Computed values

Formula, Space group, Case, expt., Method, Remark, Result
Ta3MnS6, P63/mcm, -, -, MACE-MPA-0 (machine-learned potential), -, Hill-averaged shear modulus GH 51.94 GPa; Young's modulus E in the Hill approximation 115.9 GPa; elastic constant C11 172.2 GPa; elastic constant C12 52.42 GPa; elastic constant C13 -6.10 GPa; elastic constant C33 81.28 GPa
orthorhombic Ti2ZnSn, Pmmm, -, -, DFT-PBEsol, -, a-axis lattice constant 2.924 angstrom; length of lattice vector b 4.017 angstrom; c 5.688 angstrom; mass density 6.954 g/cm³; average nearest-neighbor distance 2.758 angstrom; shortest bond length from Ti to its first coordination sphere 2.682 angstrom
tetragonal MnZn3, P4/mmm, "+1.6% (001) biaxial strain, out-of-plane dimension fixed", -, DFT-PBE, -, net spin moment 0.00 μB per atom
trigonal TaV4CN4, P3m1, -, -, MACE-MPA-0 (machine-learned potential), -, Hill-averaged shear modulus GH 107.0 GPa; Young's modulus E in the Hill approximation 285.1 GPa; elastic constant C11 457.6 GPa; elastic constant C12 188.0 GPa; elastic constant C13 180.7 GPa; elastic constant C33 536.9 GPa
trigonal FeCoNi, P3m1, strained +1.2% in shear between [0001] and [1-100], -, DFT-PBEsol, -, calculated energy band gap 0.00 eV
gallium monophosphide, -, two-dimensional crystal, -, DFT-PBE, -, calculated Eg^dir 2.027 eV
cubic Sr2FeNiO6, Fm-3m, -, -, PET-OMat-S (machine-learned potential), -, longitudinal sound velocity vl (polycrystalline) 6.201 km/s; transverse sound velocity vt of the polycrystalline aggregate 3.502 km/s; Debye temperature from elastic constants 508.8 K
cubic Ag2MnSi, Fm-3m, -, -, revPBE, -, density of electronic states g(E) within roughly 0.2 eV on either side of the Fermi level 0.303 states/eV per atom; avg. Fermi velocity vF 6.937 10⁵ m/s; spin polarisation near the Fermi level -25.56 %; maximum local spin moment 4.054 μB
VCrC, P21212, -, -, DFT-PBE, -, net spin moment 0.00 μB per atom
HfZr3O8, Pmm2, "-2.4% uniaxial strain along [010], other dimensions held", -, HSE06@PBE, -, calculated energy band gap 6.21 eV
monoclinic KLuAg8Sb4, C2/m, -, -, PET-OMAD-S (machine-learned potential), -, volume 21.4 Å³ per atom
monoclinic Nb4AsP3, C2, -1% uniaxial strain parallel to [010], -, MACE-MPA-0 (machine-learned potential), -, E_strained − E_unstrained 1.105 meV/atom; stress along the uniaxial loading direction (positive for tension) -2.212 GPa
rock-salt gallium monoarsenide, Fm-3m, -, GaAs (F-43m): highest zone-centre phonon 268.2 cm⁻¹ (far-infrared ellipsometry), GFN1-xTB (tight binding), without LO-TO splitting, maximum zone-center phonon frequency (no LO-TO splitting) 105 cm⁻¹
moschelite (dimercury diiodide), -, -, "band gap 2.37 eV (at 300 K, by optical absorption, on a single crystal)", HSE06@PBE, -, calculated energy band gap 2.20 eV
CSi3, P3m1, -, -, DFT-r2SCAN, -, mass density 2.709 g/cm³; average nearest-neighbor distance 2.023 angstrom; a-axis lattice constant 3.415 angstrom; c 11.69 angstrom; C-site bond length averaged over the 4 nearest neighbours 2.013 angstrom
naquite (iron monosilicide), -, "uniaxial strain ∥ [111]: +1.6%, transverse dimensions constant", -, DFT-PBEsol, -, lowest optical-branch frequency at the BZ center (negative for an imaginary mode) 208.4 cm⁻¹